crystal; space group; system; method; remark; result; measured
PtAgF6; No. 163; neutral Pt-site vacancy (VPt), periodic cell with 48 atoms; HSE06; -; DOS near E_F (about ±0.4 eV) 0.327 states/eV per atom; -
TlCuF3; I4/mcm; neutral F vacancy (2-fold site), 30-atom cell; HSE06; -; DOS near E_F (about ±0.4 eV) 0.197 states/eV per atom; -
scheelite-type LuVO4; No. 88; substitutional Ge on the vanadium site (Ge_V), site fraction 1/4; r2SCAN+D3(BJ)-ATM; -; "total magnetization of the cell 1 μ_B; highest spin magnetic moment among all atomic sites 0.127 μ_B"; -
CoPtCu(100); No. 107; d_slab = 6.7 Å; r2SCAN; -; work function φ 4.55 eV; -
HfSeTe(001); No. 216; d_slab = 10.9 Å; HISS; doubtful: it includes the strain energy of another functional's geometry; specific surface energy 0.43 J/m^2; -
MoRh6Sn; No. 123; -; PBEsol; -; DOS near E_F (about ±0.4 eV) 0.728 states/eV per atom; -
Hf2Ti2SnS10; No. 12; 2D form, number of layers: 1; rVV10; -; electron effective mass m* 0.52 m₀; -
BaLa2Se3(10-10); No. 164; d_slab = 11.3 Å; PET-MAD-S 1.6 (machine-learned potential); -; specific surface energy 1.13 J/m^2; -
W2C; No. 60; substitutional Cr on the W site (CrW), site fraction 1/16; r2SCAN; -; DOS near E_F (about ±0.4 eV) 0.500 states/eV per atom; -
ilmenite-type MgGeO3; No. 148; substitutional Au on the Mg site (AuMg), site fraction 1/8; HSE06; -; "calculated largest energy gap near the Fermi level 1.846 eV; calculated electronic gap between occupied and empty levels 1.522 eV; total magnetization of the cell 1 μ_B; highest spin magnetic moment among all atomic sites 0.596 μ_B"; undoped MgGeO3 (Pbca): optical gap 5.68 eV (polycrystal, 295 K, diffuse reflectance)
YB; No. 166; neutral native Y interstitial (Y_i), 28-atom simulation cell, B-rich chemical potentials; HSE06; doubtful: it includes the strain energy of another functional's geometry; formation energy 5.51 eV; -
HfNb2WC4; No. 8; -; PBEsol; -; bulk modulus B 319 GPa; -
LaPd2Ge; No. 62; substitutional Cu on the Pd site (CuPd), site fraction 1/16; GAM; doubtful: it includes the strain energy of another functional's geometry; substitutional energy 1.63 eV; -
Mg3Zn2; C2/m; Al substituting for Zn, 1 in 12; PET-MAD-S 1.6 (machine-learned potential); -; substitutional energy 0.33 eV; -
orthorhombic Sr2Si; No. 62; neutral Sr-site vacancy (VSr) (3-fold site), periodic cell with 24 atoms; rev-vdW-DF2; -; "calculated largest energy gap near the Fermi level 0.482 eV; calculated electronic gap between occupied and empty levels 0.000 eV"; -
C15 TaCo2; -; substitutional Sb on the Co site (SbCo), site fraction 1/16; HSEsol; -; "DOS near E_F (about ±0.4 eV) 0.452 states/eV per atom; spin polarization around the Fermi energy 14.80 %; total magnetization of the cell 33.85 μ_B; highest spin magnetic moment among all atomic sites 2.290 μ_B"; -